Computed values

Task: estimate the r2SCAN result for the (100) surface of Ag2HgGeSe4 (space group I-42m) (remark: on the second side of (100), next to Se).
Answer: barrier to splitting gaseous H2 in r2SCAN 0.547 eV, transition-state energy for splitting H2 in r2SCAN 0.55 eV and energy of H2's fragments side by side in r2SCAN 0.17 eV

Q: What does r2SCAN give for monoclinic C4 Hf1 Nb3 (space group C2/m, No. 12)?
A: The shear modulus is 210 GPa and the Young's modulus is 510 GPa.

Q: What does r2SCAN+rVV10 give for a tetragonal Ag1 Cu1 Sn1 Te4 Zn1(211) slab (space group I-4, No. 82)?
A: The surface energy is 0.50 J/m².

Q: What does r2SCAN+rVV10 give for a rutile-type IrO2(110) slab?
A: The work function is 6.04 eV.

Q: What does PBEsol give for orthorhombic Bi16 Mg7 O48 Tl1 (space group Fmmm, No. 69)?
A: The shear modulus is 61 GPa and the Young's modulus is 158 GPa.

Task: estimate the r2SCAN+rVV10 result for a rhombohedral Al3 La2 Mg1(21-31) slab (space group R-3m, No. 166).
Answer: surface energy 1.24 J/m²

Q: What does r2SCAN+rVV10 give for monoclinic AlNbO4 (space group C2/m)?
A: The bulk modulus is 196 GPa.

Q: What does r2SCAN give for an orthorhombic S1 Ti3(010) slab (space group Cmcm, No. 63)?
A: The surface energy is 1.74 J/m².

Q: What does PBE0 give for Ca3Al8RhO16 (space group Cm)?
A: The density is 4.03 g/cm³ and the energy above competing phases is 79 meV/atom.

Q: What does r2SCAN+rVV10 give for the (211) surface of LiAlSe2 (space group I-42d)?
A: The surface energy is 0.75 J/m².

Q: What does r2SCAN give for rhombohedral Ba4 O12 Ru3 Zr1 (space group R-3m, No. 166)?
A: The volume is 14.1 Å³ per atom.

Task: estimate the r2SCAN+rVV10 result for orthorhombic In2 Ni1 Sc2 Sn4 (space group Cmmm, No. 65).
Answer: formation energy -0.41 eV per atom

Q: What does r2SCAN give for TlSmW2O8 (space group C2/m)?
A: The volume is 14.0 Å³ per atom.
In experiments on TlSmW2O8 (C2/c), the volume is 13.82 Å³/atom (diffraction).

Task: estimate the r2SCAN+rVV10 result for K2Ga4O7 (space group P-31m).
Answer: density 5.07 g/cm³, energy above competing phases -22 meV/atom and cohesive energy 4.71 eV/atom

Task: estimate the PBEsol result for epsilon-Ti2N.
Answer: density 5.05 g/cm³, energy above competing phases -63 meV/atom and states at Fermi level 0.48 per eV per atom
When it is measured, the density is 4.91 g/cm³ (X-ray density).

Task: estimate the r2SCAN result for the (100) surface of Ca2Zr3O8 (space group C2/m).
Answer: surface energy 0.80 J/m²

Task: estimate the G0W0 from r2SCAN result for rutile TiO2.
Answer: calculated excess of the least direct gap over the band gap by G0W0, before the exciton 0.03 eV

Task: estimate the r2SCAN result for a tetragonal Cu1 Hf4 Ru1(110) slab (space group P4/mmm, No. 123).
Answer: work function 4.06 eV

Q: What does HSE06 give for tetragonal Cd4 Mn1 S4 Se1 (space group I-4, No. 82)?
A: The calculated band gap is 1.89 eV.

Q: What does LDA give for L12 ScGa3?
A: The formation energy is -0.57 eV per atom.

Task: estimate the r2SCAN result for hexagonal Pd1 Sc6 Te2 (space group P-62m, No. 189).
Answer: largest atomic moment 0.04 μB, magnetisation 0.02 T and size of the spin polarisation at Fermi level 14 %

Q: What does r2SCAN give for cubic Cu1 Fe3 N1 (space group Pm-3m, No. 221)?
A: The density is 7.51 g/cm³, the energy above competing phases is 70 meV/atom, the cohesive energy is 4.54 eV/atom and the states at Fermi level is 0.63 per eV per atom.

Q: What does r2SCAN give for monoclinic Bi1 Li1 O6 Si2 (space group C2/c, No. 15)?
A: The bulk modulus is 78 GPa.

Task: estimate the r2SCAN result for tetragonal ordered Ta0.375Nb0.625 (space group P4/mmm, No. 123).
Answer: bulk modulus 184 GPa

Q: What does r2SCAN give for a hexagonal Ca1 Cu2 Si1(0001) slab (space group P63/mmc, No. 194) (remark: on the Ca side of (0001), with the saddle 0.63 eV below the gas)?
A: The barrier to splitting gaseous H2O in r2SCAN is 0.00 eV.

Q: What does r2SCAN+rVV10 give for the (106) surface of Ag3InGa2Se6 (space group I-4)?
A: The surface energy is 0.51 J/m².

Task: estimate the r2SCAN result for a tetragonal Cu2 Pt5 Y3(201) slab (space group P4/mbm, No. 127).
Answer: work function 3.64 eV

Task: estimate the r2SCAN result for the (021) surface of Ag2SiO3 (space group P212121) (remark: may be polar).
Answer: surface energy 0.87 J/m²

Task: estimate the r2SCAN result for a monoclinic Ba1 P3 Pt2(001) slab (space group P21/c, No. 14).
Answer: surface energy 0.82 J/m²

Task: estimate the r2SCAN result for TcFe3Al2 (space group Cmmm).
Answer: net magnetic moment 0.00 μB per atom

Task: estimate the r2SCAN result for orthorhombic O5 Sc1 Ti2 (space group Cmcm, No. 63).
Answer: net magnetic moment 0.00 μB per atom

Q: What does r2SCAN give for an orthorhombic C5 Nb6(001) slab (space group Pmmm, No. 47)?
A: The surface energy is 1.92 J/m².